{"formula": "tetragonal PbZrO3 (lead zirconate)", "sg": "No. 99", "observed": "PbZrO3 (Pbam): volume = 14.25 Å³/atom (300 K, diffraction)", "xc": "PET-OMAD-S (machine-learned potential)", "volume [A^3/atom]": 14.4}
{"formula": "Tl2Cu2SnSe4", "sg": "C2/m", "xc": "mBEEF", "remark": "doubtful: it includes the strain energy of another functional's geometry", "heat of formation [eV per atom]": -0.30}